Calculated properties

We ran r2SCAN+rVV10 on C₂₄H₁₄O in P2₁, no. 4 and found that its enthalpy of formation is -0.01 eV/atom. We ran r2SCAN+rVV10 on C₄H₇N₃O₅S in Cc, no. 9 and found that its enthalpy of formation is -0.67 eV/atom. We ran r2SCAN+U on LiNiAmF₆ in P3̄1c, no. 163 and found that its enthalpy of formation is -3.22 eV/atom. When Rb₃LaY₂Te₆ in C2/m, no. 12 is calculated with r2SCAN+rVV10, the enthalpy of formation is -1.68 eV/atom. We ran DFT (r2SCAN) on NaLi₂TaO₄ in I4̄2m, no. 121 and found that its enthalpy of formation is -2.58 eV/atom. We ran DFT (r2SCAN) on SrIn₆Sn₂ in P4/mmm, no. 123 and found that its enthalpy of formation is -0.15 eV/atom. We ran r2SCAN+rVV10 on C₁₀H₁₈ in P2₁/c, no. 14 and found that its enthalpy of formation is -0.10 eV/atom. When Cs3Rh2Br9 in P63/mmc is calculated with r2SCAN+rVV10, the enthalpy of formation is -1.25 eV/atom. When YRh₂Si₄ in Pnma, no. 62 is calculated with DFT (r2SCAN), the enthalpy of formation is -0.78 eV/atom. When MgZrNi₂Bi₂ in I4̄2d, no. 122 is calculated with DFT (r2SCAN), the enthalpy of formation is -0.41 eV/atom. When Nb₄C₂SbP in P6̄m2, no. 187 is calculated with DFT (r2SCAN), the enthalpy of formation is -0.69 eV/atom. We ran r2SCAN+U on LiAc₂FeO₆ in Fm3̄m, no. 225 and found that its enthalpy of formation is -2.77 eV/atom. We ran DFT (r2SCAN) on BaMg₉Au₂ in I4₁/amd, no. 141 and found that its enthalpy of formation is -0.32 eV/atom. We ran r2SCAN+U on KMn(CO₃)(PO₄) in P2₁, no. 4 and found that its enthalpy of formation is -2.08 eV/atom. When CrRhAs2 in Pmc21 is calculated with DFT (r2SCAN), the enthalpy of formation is -0.43 eV/atom. We ran DFT (r2SCAN) on MgNi₆Sb in Pmm2, no. 25 and found that its enthalpy of formation is -0.07 eV/atom. We ran r2SCAN+rVV10 on tin antimonide in Cmcm, no. 63 and found that its enthalpy of formation is 0.01 eV/atom. When KNpVO6 in C2 is calculated with DFT (r2SCAN), the enthalpy of formation is -2.74 eV/atom. When NaMnVCl₆ in P3̄1c, no. 163 is calculated with r2SCAN+U, the enthalpy of formation is -1.68 eV/atom. When Pt(IO₃)₄ in P1̄, no. 2 is calculated with r2SCAN+rVV10, the enthalpy of formation is -0.34 eV/atom. When Cm₂Zr₂O₇ in Fd3̄m, no. 227 is calculated with DFT (r2SCAN), the enthalpy of formation is -3.66 eV/atom. When CaAg₂ in P6/mmm, no. 191 is calculated with DFT (r2SCAN), the enthalpy of formation is -0.25 eV/atom. When CaAg2 (KHg2 type, Imma) is measured, the formation enthalpy is -72.31 kJ/mol (solution calorimetry). When aluminum nitride in R3m, no. 160 is calculated with DFT (r2SCAN), the enthalpy of formation is -1.62 eV/atom. Experimentally, AlN (hexagonal, P63mc) has a formation enthalpy of -318 kJ/mol, or -1.648 eV/atom (298 K). When PtAu(SO₄)₂ in C2/m, no. 12 is calculated with DFT (r2SCAN), the enthalpy of formation is -0.87 eV/atom. We ran DFT (r2SCAN) on Zr₂Pd₉Cu in P4/mmm, no. 123 and found that its enthalpy of formation is -0.60 eV/atom. When BaSr₂MnCl₈ in P2/m, no. 10 is calculated with r2SCAN+U+rVV10, the enthalpy of formation is -2.48 eV/atom. We ran r2SCAN+rVV10 on Tl₂AuSbBr₆ in P1, no. 1 and found that its enthalpy of formation is -0.65 eV/atom. When Cs₃Sr₂SnBr₉ in P3̄m1, no. 164 is calculated with r2SCAN+rVV10, the enthalpy of formation is -1.94 eV/atom. When Ba2Mn(OH)6 in P21/c is calculated with r2SCAN+U, the enthalpy of formation is -1.84 eV/atom. When hcp lithium metal is calculated with DFT (r2SCAN), the enthalpy of formation is 0.00 eV/atom. When ZrTi₇Ni₅ in Imm2, no. 44 is calculated with DFT (r2SCAN), the enthalpy of formation is -0.26 eV/atom. We ran DFT (r2SCAN) on Nb₁₄FePt in P4/mmm, no. 123 and found that its enthalpy of formation is -0.10 eV/atom.